Calculated properties

K2TiS3 (Cmcm); HSE06; computed min. direct gap: 2.10 eV
Ba4Fe2S4I5 (I4/m); HSE06; computed min. direct gap: 2.47 eV
niobium(V) oxynitride (P3m1, #156); HSE06; computed min. direct gap: 3.52 eV [expt.: NbON (P21/c): band gap = 2.1 eV (film)]
Mg₈O₇(OH)₂ (R3̄m, #166); r2SCAN+rVV10; computed min. direct gap: 5.31 eV
Li₄HgAs₂Se₈ (P4̄, #81); r²SCAN; computed min. direct gap: 1.57 eV
lithium aluminum tetrafluoride (C2/c, #15); HSE06; computed min. direct gap: 9.80 eV; crystallographic density Dx: 2.54 g/cm3
uranyl difluoride (R3̄m, #166); r2SCAN+D4; computed min. direct gap: 2.73 eV
Y₂Bi₄Se₉ (C2/m, #12); HSE06; computed min. direct gap: 2.08 eV
TlRh2SbO6 (R-3); HSE06; computed min. direct gap: 3.61 eV
barium disulfate (P2/c, #13); HSE06; computed min. direct gap: 7.21 eV; crystallographic density Dx: 3.04 g/cm3; energy relative to the most stable decomposition products: 21 meV atom⁻¹
KLi₂VO₄ (I4̄2m, #121); r²SCAN; computed min. direct gap: 4.21 eV
AcCuMgS₃ (Cmcm, #63); HSEsol; computed min. direct gap: 2.48 eV; crystallographic density Dx: 5.80 g/cm3; energy relative to the most stable decomposition products: 4 meV atom⁻¹